First-principles data

formula; space group; system; observed; functional; ε_s
orthorhombic Mg2SnO4 (magnesium orthostannate); Cmc21; at 5 GPa; Mg2SnO4 (alloy, Fd-3m) at ambient pressure: static permittivity = 7.6 (microwave cavity); DFT-r2SCAN; 14